DFT results

[r2SCAN+D3(BJ)] HfZrSnS6 (space group Cm), -1% biaxial strain in the (001) plane: volume = 22.5 Å³/atom
[LDA] B2NP (space group P3m1), +1% (10-10) biaxial strain: volume = 8.7 Å³/atom
[r2SCAN] Ni2Sn (space group Fd-3m): volume = 13.7 Å³/atom
[PET-MAD-S 1.6+D3(BJ) (machine-learned potential)] 1T-hafnium diselenide (space group P-3m1), at a pressure of 3 GPa: volume = 23.3 Å³/atom
[PBEsol] cubic double perovskite Cs2KInCl6: volume = 32.3 Å³/atom
[r2SCAN+D3(BJ)-ATM] CsPdBr3 (space group C2/m): volume = 36.1 Å³/atom
[vdW-DF] NiAs-type AuSn, -2.4% (0001) biaxial strain: volume = 25.6 Å³/atom [lab value: unstrained AuSn (P63/mmc): volume 22.35 Å³/atom (diffraction)]
[PBEsol] AuGa5 (space group P-62m): volume = 17.6 Å³/atom
[r2SCAN] LiTiRhGe (space group F-43m): volume = 13.6 Å³/atom
[r2SCAN] Ag2SnSTeSe (space group Cc): volume = 28.3 Å³/atom
[MACE-MPA-0 (machine-learned potential)] Ti3NbC2N2 (space group Cmmm): volume = 10.1 Å³/atom
[mBEEF] B5N3PAs (space group Imm2), +3% (100) biaxial strain: volume = 8.7 Å³/atom
[r2SCAN+rVV10+SOC] TaAl (space group P21/m): volume = 16.4 Å³/atom
[LDA] Ag2Ga2GeO6 (space group C2/m), at a pressure of 9 GPa: volume = 11.3 Å³/atom
[PET-MAD-S 1.6 (machine-learned potential)] zinc-blende ZnSe (space group F-43m), -3% uniaxial strain along [111]: volume = 22.4 Å³/atom [lab value: unstrained ZnSe (F-43m): volume 22.55 Å³/atom (diffraction)]
[r2SCAN+rVV10] germanium telluride (GeTe) (space group Cmc21): volume = 30.9 Å³/atom [lab value: GeTe (Fm-3m): volume 27.16 Å³/atom (diffraction)]